DFT results

ordered MoSe1.5Te0.5 in P2/m, two-dimensional (2D) nanosheet, thickness of 3 layers | GLLB-SC | calculated E_g^dir: 1.614 eV [measured: MoSe1.5Te0.5 (alloy, P63/mmc): optical gap = 1.42 eV (1 layer, photoluminescence peak)]
ordered Ga0.5Al0.5P in P2_1/m | r2SCAN+D4 | enthalpy of formation: -0.40 eV/atom
InAgMgSe3 (010) surface in Cm, film 4.2 angstroms in thickness | PBEsol | E_vac − E_CBM: 3.98 eV
La3PSe2 in C2/m, neutral selenium antisite on the phosphorus site (Se_P), 36-atom supercell, referenced to the pure elements | HSE06 (remark: doubtful: it includes the strain energy of another functional's geometry) | energy of formation: -0.50 eV
Ti2Ga5 in P4/mbm, neutral Ti-on-Ga antisite (site 1 of 2), 42-atom cell, Ga-rich | HSE06 (remark: doubtful: it includes the strain energy of another functional's geometry) | energy of formation: 2.63 eV
IrMn5 in P-62m, nickel on the manganese site (Ni_Mn) (next to 2 Ir and 10 Mn), site fraction 1/30 | PBEsol | substitutional energy: 0.15 eV
In3SbTe2 in P-3m1, (10-10) surface, 3.7 Å film | PET-OMat-S (machine-learned potential) | surface energy: 0.37 J m-2
Co4Ti3Mg in R-3m, ruthenium on the cobalt site (Ru_Co) (next to 6 Co, 1 Mg and 7 Ti), site fraction 1/16 | r2SCAN (remark: doubtful) | electronic DOS in a window of about ±0.4 eV centered on the Fermi energy: 0.397 states/eV per atom | spin polarisation in the vicinity of the Fermi level: 59.94 % | cell spin magnetic moment: 7.173 μB | max. atomic spin moment m_s: 1.179 μB
Ti2AlN in P63/mmc, Sb substituting for Ti, 1 in 16 | r2SCAN+D3(BJ) | electronic DOS in a window of about ±0.4 eV centered on the Fermi energy: 0.417 states/eV per atom
AlNb4SiC2 (11-20) surface in P-6m2, film 6.3 angstroms in thickness | r2SCAN | vacuum work function: 3.76 eV
CdZn2BeSeTe3 in Cm | PET-OMAD-S (machine-learned potential) | arithmetic mean of the Voigt and Reuss shear moduli: 22.25 GPa | aggregate Young's modulus Y (VRH): 58.16 GPa | highest phonon frequency at q = 0 for the cell used in the calculation: 440.3 cm-1 | energy of mixing ΔE_mix (reference states: BeZn3SeTe3 and BeCd3SeTe3, both in space group Cm): 9.992 meV/atom | VRH Poisson's ratio: 0.307 | isotropic aggregate V_P: 3.775 km/s
Nb6TaMo in Cmcm | PET-OMAD-S (machine-learned potential) | mean atomic volume: 17.2 A^3/atom
GaIrBaO6 in P312 | r2SCAN | electronic DOS in a window of about ±0.4 eV centered on the Fermi energy: 0.570 states/eV per atom
Nb2PtSe6 in C2/m, two-dimensional (2D) nanosheet, thickness of 2 layers | rev-vdW-DF2 | electronic DOS in a window of about ±0.2 eV centered on the Fermi energy: 0.208 states/eV per atom
Zr3GeN in Cmcm, scandium on the zirconium site (Sc_Zr) (14-fold site), site fraction 1/18 | HSE06 | substitutional energy: 0.21 eV
Pd9VNb2 in P4/mmm | r2SCAN | spin polarisation in the vicinity of the Fermi level: 32.92 % | max. atomic spin moment m_s: 2.364 μB
Nb2MoNi in P4/mmm | PBEsol | enthalpy of formation: -0.10 eV/atom
WNbTa2S8 in P3m1, vanadium on the tantalum site (site 2 of 2), site fraction 1/6 | rVV10 | substitutional energy: 0.42 eV
MgZrPtPd in F-43m, (110) surface, 13.7 Å film | PBEsol | vacuum work function: 3.98 eV
Al4Ga3ZnBa2 in P-4m2, neutral aluminum vacancy defect (Vac_Al) (site 2 of 3), 30-atom supercell, referenced to the pure elements | r2SCAN | energy of formation: 1.02 eV
Sc4TiAs5, (100) film, about 8 Å thick ({310} on the underlying cubic axes) | PBEsol | cell parameter a: 5.350 Å | b-axis length: 8.446 Å | mean NN distance: 2.573 Å | vertical height h between the lowest and highest atoms: 7.964 Å
ordered MoS0.5Te1.5, two-dimensional (2D) nanosheet | LDA | calculated widest DOS gap near the Fermi level E_F: 1.010 eV | calculated energy of the lowest unoccupied state relative to the highest occupied state: 1.010 eV
Mn5Fe3 in Cmmm | PBEsol (remark: doubtful) | electronic DOS in a window of about ±0.4 eV centered on the Fermi energy: 1.170 states/eV per atom | spin polarisation in the vicinity of the Fermi level: -18.79 % | max. atomic spin moment m_s: 1.387 μB
InHf4C2As (11-20) surface in P-6m2, film 8.3 angstroms in thickness | LDA | vacuum work function: 3.92 eV
Ga2Mg (0001) surface in P6_3/mmc, film 10.2 angstroms in thickness | mBEEF (remark: doubtful: it includes the strain energy of another functional's geometry) | surface energy: 1.39 J m-2
Cd2MgSeTe2 in C2 | PBEsol | cell parameter a: 7.518 Å | b-axis length: 4.458 Å | lattice parameter c: 10.12 Å
BiAlSr2O6 in I4/m, neutral oxygen vacancy defect (Vac_O) (6-fold site), 30-atom supercell, referenced to the pure elements | SevenNet-0 (machine-learned potential) | energy of formation: 2.11 eV
Ga2Pt4Ca3 (010) surface in C2/m, film 6.4 angstroms in thickness | WC (remark: doubtful: it includes the strain energy of another functional's geometry) | surface energy: 1.31 J m-2
RhCr (100) surface in Cmmm, film 5.7 angstroms in thickness | HSE06 | vacuum work function: 4.61 eV
Ru2NiCu in P4/mmm, (110) surface, 3.6 Å film | PBEsol (remark: doubtful) | electronic DOS in a window of about ±0.2 eV centered on the Fermi energy: 1.527 states/eV per atom
NiPt2Ti3Ge3 in Imm2 | HSE06 | calculated widest DOS gap near the Fermi level E_F: 1.074 eV | calculated energy of the lowest unoccupied state relative to the highest occupied state: 1.074 eV
LuH2O2Cl in P2_1/m | r2SCAN | calculated band-gap energy: 5.37 eV